BaScCuSe3 in Cmcm, +3% uniaxial strain along [100] by r2SCAN → mean atomic volume 24.5 Å^3/atom
Cs<sub>2</sub>LiCoC<sub>6</sub>N<sub>6</sub> in Fm-3m by r2SCAN → mean atomic volume 17.8 Å^3/atom
Hf3VRh4 in I4/mmm by r2SCAN (remark: doubtful) → mean atomic volume 16.5 Å^3/atom
IrCo2PdGa4 in R-3m by GAM → mean atomic volume 13.4 Å^3/atom
Ni2Pd5 in C2/m by PBEsol → mean atomic volume 13.5 Å^3/atom
C4N5S3 in P-1, at 6 GPa by r2SCAN+rVV10 → mean atomic volume 11.2 Å^3/atom [experiment: C4N5S3 (P-1) at ambient pressure: volume = 13.91 Å³/atom (293 K, diffraction)]
V<sub>15</sub>Fe in Cmmm by PET-OMat-S (machine-learned potential) → mean atomic volume 13.2 Å^3/atom
C<sub>2</sub>H<sub>3</sub>AgClN in P2<sub>1</sub>/m, 3 GPa by SevenNet-l3i5+D3(BJ) (machine-learned potential) → mean atomic volume 11.5 Å^3/atom
CaAu2Se4 in I41/a, at 1 GPa by PBEsol → mean atomic volume 23.1 Å^3/atom
C<sub>5</sub>H<sub>5</sub>FIN in P2<sub>1</sub>/m by r2SCAN+D3(BJ) → mean atomic volume 13.6 Å^3/atom
CuZnHgBSe4 in I-4, -0.5% uniaxial strain along [100] by PET-OMAD-S (machine-learned potential) → mean atomic volume 20.5 Å^3/atom
AlS<sub>2</sub> in P-1 by rev-vdW-DF2 → mean atomic volume 22.1 Å^3/atom
Ti<sub>2</sub>Ta<sub>5</sub> in I4/mmm, (100) biaxial strain, ε = -2.4% by r2SCAN → mean atomic volume 17.6 Å^3/atom
As<sub>2</sub>STe<sub>2</sub> in P2/m by r2SCAN+D3(BJ) → mean atomic volume 25.5 Å^3/atom
C<sub>10</sub>HgMn<sub>2</sub>O<sub>10</sub> in P-1, 1.5 GPa by optPBE-vdW → mean atomic volume 14.4 Å^3/atom [experiment: C10HgMn2O10 (P-1) at ambient pressure: volume = 16.19 Å³/atom (diffraction)]
C<sub>5</sub>H<sub>5</sub>NTe<sub>3</sub> in P-1, 1.5 GPa by PET-MAD-S 1.6+D3(BJ) (machine-learned potential) → mean atomic volume 13.5 Å^3/atom